First-principles data

HSE06, corrected for spin-orbit coupling run on B20 PtAl finished: formation energy per atom = -1.19 eV per atom [experimental value: formation enthalpy = -199.9 kJ/mol (quoted from the de Boer and Pretorius compilations)]
revTPSS run on hexagonal Re2C (P63/mmc) finished: compression modulus = 432 GPa [experimental value: bulk modulus = 375 GPa (single crystal, single-crystal XRD under compression)]
HSE06+D3 run on tetragonal TmAu2 (I4/mmm) finished: volume per atom = 19.0 Å³ per atom [experimental value: volume = 19.69 Å³/atom (diffraction)]
revTPSS run on Laves phase CsBi2 finished: cell length a = 9.664 Å [experimental value: a = 9.76 Å (C15 Cu2Mg type)]
RPBE run on monoclinic CeWO4Cl (Pc) finished: formation energy per atom = -2.45 eV per atom
PBE+D3 run on hexagonal Fe2P finished: magnetic moment per atom = 0.95 μB/atom [experimental value: saturation moment per atom = 0.98 μB (single crystal, 4.2 K, magnetization along the principal axes)]
LDA run on rhombohedral CsGeI3 (R3m) finished: cell length a = 8.129 Å, c-axis lattice parameter = 10.050 Å [experimental value: a = 8.358, c = 10.61 Å (293 K, diffraction)]
PBE0 run on monoclinic CuHg(SeO3)2 (P21/c) finished: calculated bandgap = 4.62 eV
optB86b-vdW run on hexagonal YbAgGe (P-62m) finished: spin moment per Yb atom = 0.00 μB [experimental value: ordered moment = 1.62 μB (for Yb, neutron diffraction)]
HSE06+D3 run on cubic YbB6 (Pm-3m) finished: magnetic moment per atom = 0.00 μB/atom
revPBE run on Zr2InC MAX phase finished: cell length a = 3.381 Å, c-axis lattice parameter = 15.193 Å [experimental value: a = 3.34, c = 14.91 Å (MAX phase)]
revPBE+D3 run on LiCuVO4 (Imma) (remark: of the electrons alone, at long wavelengths) finished: refractive index (RI) = 2.63, n_max − n_min = 0.601